DFT results

Task: estimate the r²SCAN result for YbCdPb (space group P-62m).
Answer: pressure dependence ∂νi/∂P of the highest-frequency vibration 5.0 cm-1/GPa, Grüneisen parameter γi of the highest-wavenumber mode 2.00, minimum mode Grüneisen parameter γ_min (ω ≥ 50 cm-1) 1.5 and incompressibility 48 GPa

Task: estimate the r²SCAN result for SnB5O7F3 (space group Cmc2_1).
Answer: pressure dependence ∂νi/∂P of the highest-frequency vibration 1.4 cm-1/GPa, Grüneisen parameter γi of the highest-wavenumber mode 0.03 and incompressibility 37 GPa

Task: estimate the r²SCAN result for C40 chromium disilicide.
Answer: pressure dependence ∂νi/∂P of the highest-frequency vibration 3.4 cm-1/GPa, Grüneisen parameter γi of the highest-wavenumber mode 1.50, minimum mode Grüneisen parameter γ_min (ω ≥ 50 cm-1) 0.55 and incompressibility 216 GPa
As measured, it has a bulk modulus of 172 GPa (single crystal).

Q: What does r²SCAN give for SrAu2 (space group Imma)?
A: The pressure dependence ∂νi/∂P of the highest-frequency vibration is 4.4 cm-1/GPa, the Grüneisen parameter γi of the highest-wavenumber mode is 1.70, the minimum mode Grüneisen parameter γ_min (ω ≥ 50 cm-1) is 1.0 and the incompressibility is 53 GPa.